Calculated properties

According to DFT (PBEsol), tetragonal KBe4As3 (potassium beryllium arsenide) in P4/mmm has a hole mass (harmonic mean over directions) of 0.251 m_e, a shear modulus (Hill average) of 31.14 GPa, a Young's modulus (Hill average) of 76.90 GPa, an elastic constant C11 of 143.1 GPa and an elastic constant C12 of 5.57 GPa. According to GFN1-xTB (tight binding), rhombohedral Al3GaBP5 in R3m ((0001) plane strained biaxially by +2%) has an energy relative to the unstrained cell of 7.935 meV/atom and a mean in-plane stress, positive in tension of 3.100 GPa. According to DFT (PBEsol), Li3RhO4 in Cmmm has a calculated band gap of 0.29 eV. According to r2SCAN+D3(BJ), monoclinic C2H3AuClN in P21/m has a lowest optical phonon at the zone centre (negative if imaginary) of 25.42 cm⁻¹. According to TPSS, vacancy-ordered double perovskite PtCs2Cl6 (under 3 GPa pressure) has a calculated smallest direct gap of 1.934 eV. Measurements on PtCs2Cl6 (Fm-3m) at ambient pressure find an optical gap of 2.16 eV (powder). According to r2SCAN+D3(BJ), hexagonal BBr3 in P63/m (under 2 GPa pressure) (remark: without LO-TO splitting) has a highest zone-center phonon frequency of 800 cm-1. At the LDA+SOC level, orthorhombic Sn2S3Se in Ima2 ((001) plane strained biaxially by -3%) shows a calculated band gap of 0.39 eV. According to AM05, orthorhombic GeSi5C2 in Pmm2 (+2.4% uniaxial deformation along [100]) has a density of states within about 0.2 eV of the Fermi level of 0.156 states/eV per atom, an energy relative to the unstrained cell of 1.119 meV/atom and a uniaxial stress, positive in tension of 1.641 GPa. At the r2SCAN meta-GGA level, monoclinic SrAl4O7 (strontium aluminum oxide) in C2/c (-1% uniaxial deformation along [010]) shows a longest distance from Al to its first shell of neighbours of 1.810 Å and a mean transverse strain of 0.252 %. According to DFT (PBEsol), cubic Ti-Nb-V-W compound TiNbVW in F-43m (under 3 GPa pressure) has a volume of 15.3 Å³/atom. At the r2SCAN meta-GGA level, Pd3In in R-3m shows a lattice constant a of 5.659 Å, a lattice constant c of 6.916 Å, a density of 11.28 g/cm³, a mean distance to the nearest neighbour of 2.825 Å and a mean distance from In to its 12 nearest neighbours of 2.827 Å. According to HSE06 hybrid DFT, Au2AgCoIn2 in P-4m2 (remark: not the ground state) has a lowest optical phonon at the zone centre (negative if imaginary) of 60.48 cm⁻¹. According to DFT (PBEsol), hexagonal KBeSb (potassium beryllium antimonide) in P-6m2 has a mean electron effective mass of 0.43 m_e. According to DFT (PBEsol), Gd2MnFe2 in Immm has a lowest optical phonon at the zone centre (negative if imaginary) of 99.74 cm⁻¹. At the HSE06 hybrid DFT level, rhombohedral InAl3O6 (indium aluminum oxide) in R-3 shows a calculated band gap of 5.60 eV. At the r2SCAN meta-GGA level, monoclinic Ga2AlPSb2 in Cm shows a lattice constant a of 7.259 Å, a lattice constant b of 4.194 Å, a lattice constant c of 10.30 Å, a density of 4.669 g/cm³, a mean distance to the nearest neighbour of 2.510 Å and a mean distance from Al to its 4 nearest neighbours of 2.623 Å. At the WC level, tetragonal Mg2LiNS in P4/mmm shows a calculated band gap of 1.64 eV. At the WC level, Pd2Mg3 in P-3m1 shows a volume of 18.5 Å³/atom. At the r2SCAN meta-GGA level, fergusonite LuNbO4 in C2/c (+2% biaxial strain in the (001) plane, other dimensions held) shows a lowest optical phonon at the zone centre (negative if imaginary) of 103.8 cm⁻¹. At the DFT (PBEsol) level, tetragonal HgAg2GeTe4 in I-4 ((001) plane strained biaxially by +0.75%) shows a lowest optical phonon at the zone centre (negative if imaginary) of 23.03 cm⁻¹. According to OFR2, trigonal K4SeSO6 in P3m1 has a volume of 18.1 Å³/atom. At the PET-OMat-S (machine-learned potential) level, Ta2SiGe in Cmmm shows a formation energy of -0.13 eV/atom. At the MACE-MPA-0+D3(BJ) (machine-learned potential) level, downeyite (SeO2) ((001) plane strained biaxially by -1%) shows a lowest optical phonon at the zone centre (negative if imaginary) of 27.38 cm⁻¹. At the DFT-LDA level, RbMgH2F in P4/mmm (+0.75% uniaxial strain along [110]) shows an energy relative to the unstrained cell of 0.235 meV/atom and a uniaxial stress, positive in tension of 0.782 GPa. According to MACE-MPA-0 (machine-learned potential), MgCd2Zn3S6 in P3m1 has an elastic constant C44 of 16.33 GPa, a Poisson's ratio (Hill average) of 0.338, a longitudinal speed of sound in a polycrystal of 4.720 km/s, a transverse speed of sound in a polycrystal of 2.334 km/s and an elastic Debye temperature of 275.7 K. According to PET-OMAD-S+D3(BJ) (machine-learned potential), ZnS in P3m1 (remark: without LO-TO splitting) has a highest zone-center phonon frequency of 352 cm-1. In the lab, ZnS (F-43m) shows a highest zone-centre phonon of 277 cm⁻¹ (Raman scattering at room temperature). According to SG4, monoclinic Sn3Si4C3 in Cm has a density of states within about 0.4 eV of the Fermi level of 0.183 states/eV per atom. According to r2SCAN meta-GGA, monoclinic Sr3CoO6 (strontium cobalt oxide) in C2/m (with the lattice vectors of Ba3CoO6) (remark: doubtful: two programs disagree under PBEsol) has a density of states within about 0.2 eV of the Fermi level of 0.409 states/eV per atom. At the G0W0+BSE level, monoclinic BaSiP2O8 in C2/m (under 3 GPa pressure) shows a refractive index at 589 nm with excitons of 1.691. At the HSE06 hybrid DFT level, tetragonal W-Ru-Ir compound WRu2Ir in P4/mmm shows a calculated band gap of 0.00 eV. At the SevenNet-l3i5 (machine-learned potential) level, tetragonal Fe4Ga3Ge (iron gallium germanide) in P4/mmm shows a formation energy of -0.14 eV/atom. According to r2SCAN meta-GGA, HgCd2S2Se in R3m (on the lattice of HgMg2S2Se) has a lowest optical phonon at the zone centre (negative if imaginary) of 13.09 cm⁻¹.